PET-OMAD-S+D3(BJ) (machine-learned potential) predicts that alpha-Si3N4 (uniaxial [0001] strain of +1.6%) has an E_strain of 2.985 meV/atom and a stress along the uniaxial loading direction (positive for tension) of 5.796 GPa.
GGA-PBE predicts that SrCoTl4 in Cmcm has a maximum local spin moment of 1.010 μ_B.
As measured, GaSe (P63/mmc) has a volume of 24.24 Å³/atom (diffraction). DFT-LDA gives β-GaSe in P6_3/mmc an atomic volume of 24 Å^3/atom.
GGA-PBEsol gives FeCuCa2O4 in P4/mmm ((001) plane strained biaxially by +1.2%) an out-of-plane strain ε_⊥ for the (001) orientation of -0.540 %.
GGA-PBEsol gives TlGaPAs in Pmm2 (on the lattice of InGaPAs) an isotropic shear modulus μ (Hill approximation) of 32.66 GPa, a VRH Young's modulus of 85.08 GPa, a ν_H of 0.302, a polycrystalline longitudinal sound velocity of 4.185 km s⁻¹, a v_t (polycrystal) of 2.227 km s⁻¹ and a θ_D^el of 257.0 K.
GGA-PBEsol gives Cd3PSb in Pmm2 ((001) plane strained biaxially by +0.5%) a DOS near E_F (about ±0.2 eV) of 0.186 states/eV per atom, an E_strain of 0.190 meV/atom and an average of the two in-plane principal stresses (tension taken as positive) of 0.354 GPa.
Experimentally, AlGa3N4 (alloy, P63mc) has a band gap of 3.95 eV (film, 106 nm, 300 K, spectroscopic ellipsometry). GGA-PBEsol predicts that AlGa3N4 in P3m1 ((10-10) plane strained biaxially by -1.2%) has a calculated bandgap of 2.4 eV.
Experimentally, AlAs (zincblende, F-43m) has a density of 3.7 g/cm³ (298 K). GGA-PBE predicts that wurtzite AlAs has a calculated density of 3.601 g/cm3, an average distance from each atom to its closest neighbor of 2.478 Å, a length of lattice vector a of 4.042 Å, a c of 6.641 Å and a mean distance between the arsenic site and the 4 closest atoms of 2.480 Å.
GGA-PBEsol gives Sn2CoFe in P6/mmm (+3.6% biaxial strain parallel to (0001), zero out-of-plane strain) a net magnetization of 0.5 μB/atom.
GGA-PBE predicts that AlSc3N4 in Pm (uniaxial [100] strain of +2%) has a hole effective mass (harmonic mean over directions) of 0.454 m0, an E_strain of 1.776 meV/atom and a stress along the uniaxial loading direction (positive for tension) of 2.135 GPa.
GGA-PBE gives Pb2B2O5 in P-1 an average electron effective mass of 0.68 m0.
PBE+D3(BJ) gives TiMoS4 in P-6m2 an enthalpy of formation of -1.1 eV/atom.
r²SCAN gives Ga5InN6 in R3 a calculated bandgap of 1.8 eV.
GGA-PBEsol gives CoNiSr2O6 in P4/mmm (-3.6% biaxial strain parallel to (100), zero out-of-plane strain) a net magnetization of 0.3 μB/atom.
In the lab, unstrained WS2 (2H, P63/mmc) shows a band gap of 1.35 eV (bulk). GW (G0W0@PBE) predicts that WS2 in P63/mmc (+3% biaxial strain in the (0001) plane) has a calculated bandgap of 1.1 eV.
PBE+U gives CoMnV2P2 in R3m an atomic volume of 13 Å^3/atom.